Calculated properties

Crystal	Symmetry	experiment	Method	Remark	Result
Zr4V3Mn5	Amm2	-	r²SCAN	metallic, and in good metals electrons carry most of the heat	B/G ratio 1.33; v_l 4.78 km s⁻¹; shear wave velocity 2.93 km s⁻¹; average speed of sound 3.23 km s⁻¹; Debye characteristic temperature 378 K; κ_L,min 0.91 W/(m K)
Cl2 Cs4 O1	C2/m, #12	-	r²SCAN	-	band gap E_g neglecting spin-orbit coupling (r2SCAN) 2.14 eV
Au1 Ni1 Pd2	R-3m, #166	-	r²SCAN	-	volume 15 Å³/atom
Br9 Cs3 Pu2 Sr1	P-3m1, #164	-	r²SCAN+U	-	E_f -2.1 eV atom⁻¹
Ce1 I4 K1	C2/m, #12	-	r²SCAN+rVV10	-	in-plane m_e* 19 m₀; DOS effective mass m_d* of the conduction band 16 m₀; effective conduction band density of states (300 K) 1.7e+21 per cm³; energy separation to the next conduction band of the same spin 0.01 eV; m*_DOS,h 27 m₀; N_V (300 K) 3.4e+21 per cm³
Ga3 I1 Te3	Pnma, #62	volume = 31.95 Å³/atom (diffraction)	r²SCAN+rVV10	-	volume 32 Å³/atom
Cl3 O1 Os1	P4₂/mnm, #136	-	r²SCAN+rVV10	-	effective mass of electrons 14.00 m₀
Br2 Cs2 I4 Th1	C2/m, #12	-	r²SCAN+rVV10	-	main component V_zz of the EFG tensor at Br 5.80 ×10²¹ V/m²; quadrupole asymmetry parameter for bromine 0.86; absolute value of the nuclear quadrupole coupling constant of bromine 43.3 MHz; highest-frequency Br NQR line 24.2 MHz
Br4 K1 Tl1	Pnna, #52	-	r²SCAN+rVV10	-	stiffness coefficient c11 25.9 GPa; stiffness coefficient c12 9.8 GPa; stiffness coefficient c13 10.1 GPa; stiffness coefficient c22 20.3 GPa; stiffness coefficient c23 9.0 GPa; stiffness coefficient c33 23.5 GPa
Fe1 Ge2 Rh1 Yb1	I-4m2, #119	-	r²SCAN	-	shortest Fe–Ge distance 2.44 Å; shortest Rh–Ge distance 2.44 Å; shortest Yb–Ge distance 3.10 Å
Ag1 As1 Ba1 Te3	P2₁/m, #11	-	r²SCAN+rVV10	-	average Bader volume of Ag 21.2 Å³; average Bader volume of Ba 28.3 Å³; average Bader volume of As 20.4 Å³; average Bader volume of Te 37.8 Å³
Br4 H1 V1	C2/c, #15	-	r²SCAN+U+rVV10	-	electron effective mass along a direction 21° from [10−1] 3.9 m₀; electron effective mass along a direction 16° from [101] 32 m₀